Ca4Si2O7F2 [P21/c] by r²SCAN → ε_s 8.4
Ba4OI6 [P63mc] by r2SCAN and r2SCAN+rVV10 → ε_s 8.4
Li2BaMnV2O8 [P-3] by r2SCAN+U and HSE06 → ε_s 10.5
Tutton salt Tl2Ni(SO4)2·6H2O by r2SCAN+U and HSE06 → ε_s 8.2
Cs2PtSb2 (cesium platinum antimonide) [Cmcm] by r2SCAN and r2SCAN+rVV10 → ε_s 12.7
SrCaCrNbO6 [Pc] by r2SCAN+U and HSE06 → ε_s 23.1
ZrSi2O6 [C2/c] by r²SCAN → ε_s 7.4
beta-silver molybdate by r²SCAN → ε_s 10.0 [experiment: static permittivity = 8.1 (polycrystal, microwave permittivity)]